{"formula": "Li2O", "sg": "P-3m1", "experimental value": "Li2O (Fm-3m): volume 8.18 Å³/atom (diffraction)", "xc": "r2SCAN+rVV10", "volume [Å³/atom]": 10.3}
{"formula": "CNTi₃V", "sg": "No. 44", "xc": "PBEsol", "volume [Å³/atom]": 12.2}
{"formula": "GeSc₂Si₃", "sg": "No. 166", "xc": "HSE06", "volume [Å³/atom]": 16.8}
{"formula": "Al₄N₃P", "sg": "No. 6", "case": "biaxially strained by -1.5% in the (001) plane", "xc": "PET-OMAD-S (machine-learned potential)", "volume [Å³/atom]": 12.3}